HSE06 hybrid DFT run on Zn3HgS4 in #156, +2% biaxial strain in the (0001) plane, other dimensions held finished: theoretical energy gap = 1.84 eV
HSE06 hybrid DFT run on TlCaO6I in #149, on the lattice of BaTlO6I finished: theoretical energy gap = 2.96 eV
CAM-B3LYP run on cadmium indium sulfide (CdIn2S4) in #160, on the lattice of ZnIn2S4 finished: theoretical energy gap = 3.40 eV; vs lab value: unstrained CdIn2S4 (Fd-3m): band gap 2.28 eV (300 K, indirect, absorption)
HSE06 hybrid DFT run on SnMn2ZnO6 in #146, spins ferromagnetic finished: theoretical energy gap = 1.13 eV
r2SCAN meta-GGA run on Hg2Cd5STe6 in #8, +1.2% biaxial strain in the (001) plane finished: theoretical energy gap = 0.58 eV
HSEsol run on MoZrTi2S8 in #10 finished: theoretical energy gap = 0.00 eV
r2SCAN meta-GGA run on V4O5 in #87, on the lattice of Ti4O5 finished: theoretical energy gap = 0.00 eV
GGA-PBEsol run on Na3Eu3Sb2Bi in #189 finished: theoretical energy gap = 0.00 eV
r2SCAN50 run on tetragonal barium tungstate, started as I41/a finished: theoretical energy gap = 9.51 eV
HSE06 hybrid DFT run on Pb4Na2Rb2SbAs3 in #8, -1% biaxial strain in the (001) plane finished: theoretical energy gap = 0.63 eV
SCAN run on Ge2Sn2SeTe3 in #12 finished: theoretical energy gap = 0.16 eV
DFT-LDA run on hexagonal gallium phosphide, at 6 GPa finished: theoretical energy gap = 1.31 eV; vs lab value: GaP (P63mc): band gap 2.19 eV (nanostructure, film, 10 K, photoluminescence excitation)
GGA-PBEsol run on TiAgNiGa in F-43m finished: theoretical energy gap = 0.00 eV
DFT-LDA run on Ga4Pb4GeS12 in #114, +2.4% biaxial strain in the (001) plane finished: theoretical energy gap = 2.31 eV; vs lab value: unstrained Ga4Pb4GeS12 (P-421c): band gap 2.35 eV (optical spectrum)
rVV10 run on HfZr3CN3 in #123 finished: theoretical energy gap = 0.00 eV
MS1 run on SnGa4Sb2Te in #42, +2.4% biaxial strain in the (001) plane, other dimensions held finished: theoretical energy gap = 0.00 eV
HSE06 hybrid DFT run on TaWCo6 in Pmm2, -1% biaxial strain in the (001) plane finished: theoretical energy gap = 0.00 eV
PBE0 run on GaIn3Se3S in #160, +3.6% shear strain between [11-20] and [0001] finished: theoretical energy gap = 1.82 eV
HSE06 hybrid DFT run on Y5PAs4 in Immm, +2.4% biaxial strain in the (001) plane finished: theoretical energy gap = 0.00 eV
GGA-PBEsol run on MnFeZrGe2 in I-4m2, at 6 GPa finished: theoretical energy gap = 0.00 eV
HSE06 hybrid DFT run on silver bismuth telluride (AgBiTe2) in #122 finished: theoretical energy gap = 1.27 eV; vs lab value: AgBiTe2 (rocksalt (B1), Fm-3m): band gap 0.3 eV
rev-vdW-DF2 run on Fe2BaP4O14 in #15 (remark: not the ground state) finished: theoretical energy gap = 0.73 eV
HSE06@PBE run on Hf2SnSr3O9 in #123, at 1.5 GPa finished: theoretical energy gap = 4.79 eV
GGA-PBEsol run on IrFeYSi2 in #119, +2% biaxial strain in the (001) plane, other dimensions held finished: theoretical energy gap = 0.00 eV
SOGGA run on MgHg2PbTe4 in #160 finished: theoretical energy gap = 0.27 eV
r2SCAN meta-GGA run on Mn2Ca3N4 in #12, no spin finished: theoretical energy gap = 0.00 eV
HSE06 hybrid DFT run on Sn3Au3AgIn2 in #156 finished: theoretical energy gap = 0.00 eV
HSE06 hybrid DFT run on B8 barium oxide, -3% biaxial strain in the (10-10) plane, other dimensions held finished: theoretical energy gap = 3.77 eV; vs lab value: unstrained BaO (phase not stated): band gap 3.98 eV (2 K, direct, at X)
HSE06 hybrid DFT run on VS in P63mc, spins up-up-down-down finished: theoretical energy gap = 0.00 eV
DFT-LDA run on PbBa4O5 in #79 finished: theoretical energy gap = 2.25 eV
PBE0 run on Pb2Sn4STe5 in #156 (remark: doubtful: the cells may differ in a second way, such as a distortion that only some of them made, so their differences needn't come from the stated change) finished: theoretical energy gap = 0.94 eV
HSE06 hybrid DFT run on Hg3SnS4 in #215, -1% biaxial strain in the (001) plane finished: theoretical energy gap = 1.00 eV